First-principles data

Compound  Space group  System  experiment  Theory  Remark  Result
MgS$_{2}$ (magnesium sulfide)  Pnnm  -  -  r²SCAN  -  modulus of rigidity 35.7 GPa; E-modulus 90.6 GPa
RbZn4SbAs2  P4/mmm  -  -  r²SCAN  -  ΔE$_{f}$ -0.32 eV/atom
Rb$_{3}$TlSi$_{2}$F$_{12}$  P$\bar{4}$m2  -  -  PBE  -  net magnetization 0.00 μB per atom
LuCoSi$_{3}$ (lutetium cobalt silicide)  Cmmm  -  -  r²SCAN  -  calculated density 6.77 g/cm³; cohesive energy E$_{c}$ 5.21 eV/atom; Fermi-level density of states 0.437 per eV per atom
silane (SiH$_{4}$)  P2$_{1}$/c  -  -  r²SCAN  -  volume per atom 13.8 Å³ per atom
NaCuFe2S4  Cm  -  -  r2SCAN+rVV10  -  largest altermagnetic band splitting 0.36 eV; mean altermagnetic band splitting 0.084 eV; energy by which the lowest altermagnetic ordering is favored over its best non-AM competitor 0.1 meV per magnetic atom
KCuF4  I4/mcm  -  -  HSE06+D3  -  calculated smallest direct band-gap energy E$_{g}$,dir 4.26 eV; calculated density 3.24 g/cm³
BiPaO$_{4}$ (bismuth protactinium oxide)  I4$_{1}$/amd  -  -  r2SCAN+rVV10  -  calculated band gap E$_{g}$ 2.43 eV
NaV$_{2}$O$_{4}$ (sodium vanadium oxide)  P2$_{1}$/m  -  -  HSE06  -  calculated band gap E$_{g}$ 1.17 eV
AgCuIBr  R3m  -  -  r2SCAN+rVV10  -  net magnetization 0.00 μB per atom
RbTaWO6  Imma  -  -  r²SCAN  -  volume per atom 15.4 Å³ per atom
BaBOF$_{3}$  P2$_{1}$  -  -  PBE  -  calculated density 3.93 g/cm³; energy relative to competing phases 62 meV/atom; cohesive energy E$_{c}$ 5.69 eV/atom
LiMnO(PO$_{4}$)  C2/c  -  -  r²SCAN  -  ΔE$_{f}$ -2.27 eV/atom
Na$_{2}$Sn$_{2}$Te$_{3}$ (sodium tin telluride)  I2$_{1}$3  -  -  HSE06  -  calculated smallest direct band-gap energy E$_{g}$,dir 1.03 eV
Fe2AlB2  P4/mbm  -  Fe2AlB2 (Cmmm): band gap 0 eV (metallic, no gap)  r²SCAN  -  calculated band gap E$_{g}$ 0.00 eV
Ca$_{2}$MnO$_{3}$ (calcium manganese oxide)  C2/m  double counting: following, kelvin: 600  -  PBEsol+DMFT at 600 K  -  minimum of the magnetic-ion character at the VBM and at the CBM (DMFT, 0 if gapless or if the gap is set by a wide band) 24 %; average long-lived magnetic moment of the Mn atoms from DMFT 4.9 μB
Be$_{2}$B$_{2}$O$_{5}$  Cmc2$_{1}$  -  -  DD-r2SCANH  -  bandgap difference (lowest direct − fundamental, DD-r2SCANH) 0.21 eV
FeTeSe  Pmn2$_{1}$  -  -  HSE06  -  calculated band gap E$_{g}$ 1.32 eV
cesium tin(IV) iodide double perovskite  -  -  -  PBE  -  ΔE$_{f}$ -0.93 eV/atom
Ta$_{2}$BAs$_{2}$  P$\bar{3}$m1  -  -  r2SCAN+rVV10  -  ΔE$_{f}$ -0.41 eV/atom
TiV2TcO8  C2/m  -  -  r2SCAN+U  -  volume per atom 10.3 Å³ per atom
PrOs$_{3}$B$_{2}$ (praseodymium osmium boride)  P6/mmm  -  -  PBE  -  calculated density 14.56 g/cm³; energy relative to competing phases 115 meV/atom; Fermi-level density of states 0.52 per eV per atom
CrSb$_{3}$O$_{6}$  R3m  -  -  r2SCAN+U  -  calculated density 4.56 g/cm³; energy relative to competing phases 164 meV/atom
Li$_{2}$Ni$_{3}$RuO$_{8}$ (lithium nickel ruthenium oxide)  R$\bar{3}$  -  -  r²SCAN  -  volume per atom 9.9 Å³ per atom
SrLuNi8B2  P6/mmm  -  -  r²SCAN  -  modulus of rigidity 71 GPa; E-modulus 185 GPa
orthorhombic perovskite NaVF$_{3}$  -  -  -  r2SCAN+rVV10  -  volume per atom 11.9 Å³ per atom
LuTh$_{2}$Te$_{7}$ (lutetium thorium telluride)  P2$_{1}$/m  -  -  r2SCAN+rVV10  -  net magnetization 0.00 μB per atom
Rb$_{2}$GaB$_{5}$O$_{10}$·4H$_{2}$O  C222$_{1}$  -  -  DD-r2SCANH with spin-orbit coupling  -  bandgap difference (lowest direct − fundamental, DD-r2SCANH) 0.00 eV
Cs$_{2}$AgBi intermetallic  P6$_{3}$/mmc  -  -  HSEsol  -  ΔE$_{f}$ -0.29 eV/atom
nickel dichromate (NiCr$_{2}$O$_{7}$)  P2$_{1}$  element: Li  -  the filling of voids (a learned potential's choice of filling)  -  lithium uptake in atoms per formula unit 1
BaAl$_{2}$NF$_{5}$  Immm  -  -  r²SCAN  -  modulus of rigidity 54 GPa; E-modulus 138 GPa
BaSi5PN9  Cm  -  -  G0W0 with the Bethe-Salpeter equation (from r2SCAN)  estimated for the indirect exciton, with the direct one at 5.76 eV  calculated optical band gap (G0W0-BSE) 5.49 eV